Simulation summary

Calculations on boron thiophosphate (BPS4) [#23] with r²SCAN+rVV10 yield a volume of 21.7 Å^3/atom. Experimentally, it has a volume of 22.15 Å³/atom (diffraction).
With r²SCAN, we obtain for cubic nickel diselenide (spin-unpolarized) a volume of 17.3 Å^3/atom. Experiment gives NiSe2 (Pa-3) a volume of 17.65 Å³/atom (diffraction).
Calculations on KNa2BP2 [#139] with r²SCAN yield a volume of 25.7 Å^3/atom.
Calculations on Ba3InCl3F6 [#176] with r²SCAN yield a volume of 20.4 Å^3/atom. In experiments on it, the volume is 20.28 Å³/atom (293 K, diffraction).
Calculations on Li15Al2Si3 [#160] with PBE yield a volume of 15.2 Å^3/atom.
Calculations on Ca2CdP2 [#36] with PBE yield a volume of 24.0 Å^3/atom. Experimentally, it has a volume of 23.95 Å³/atom (296 K, diffraction).
Calculations on RbCu2Cl3 [#36] with HSE06 yield a volume of 25.9 Å^3/atom.
Calculations on W2Co3Ni3 [#194] with r²SCAN yield a volume of 11.4 Å^3/atom.
With r²SCAN+U, we obtain for KTiCl3 [#12] a volume of 26.4 Å^3/atom.
With r²SCAN, we obtain for hexagonal BiPO4 [P3121] a volume of 15.3 Å^3/atom. When it is measured, the volume is 15.08 Å³/atom (diffraction).
Calculations on Na2LiAlH6 [P21/c] with PBEsol yield a volume of 9.7 Å^3/atom.
Calculations on MnAsO4·H2O [C2/c] with PBEsol yield a volume of 10.6 Å^3/atom. As measured, it has a volume of 9.94 Å³/atom (4 K, diffraction).
Calculations on KMg2PS [#156] with r²SCAN yield a volume of 24.4 Å^3/atom.
Calculations on niobium monoxide (NbO) [#187] with PBE yield a volume of 11.3 Å^3/atom. In experiments on NbO (Pm-3m), the volume is 12.44 Å³/atom (diffraction).
With r²SCAN, we obtain for K3PdBi [#63] a volume of 37.3 Å^3/atom.
Calculations on NaMnFeH7 [#160] with PBE yield a volume of 9.4 Å^3/atom.
With r²SCAN+U, we obtain for Pb2FeOsO6 [#2] a volume of 12.4 Å^3/atom.
With r²SCAN+U, we obtain for HgCr2F6 [#227] a volume of 15.0 Å^3/atom.
Calculations on Cu2TiF8 [#2] with r²SCAN+U yield a volume of 12.9 Å^3/atom.
With PBE, we obtain for AlMoF6 [Fm-3m] a volume of 14.7 Å^3/atom.
Calculations on 2H-silver ferrite [#194] with r²SCAN yield a volume of 12.4 Å^3/atom. Experimentally, AgFeO2 (R-3m) has a volume of 12.39 Å³/atom (diffraction).
With r²SCAN+rVV10, we obtain for Rb2NaNiCl6 [#225] a volume of 24.6 Å^3/atom.
With r²SCAN, we obtain for Li5Zn6Sc3S13 [#156] a volume of 18.3 Å^3/atom.
With PBE, we obtain for YNiSi3 [#65] a volume of 16.4 Å^3/atom. Experiment gives YNiSi3 (Amm2) a volume of 16.59 Å³/atom (diffraction).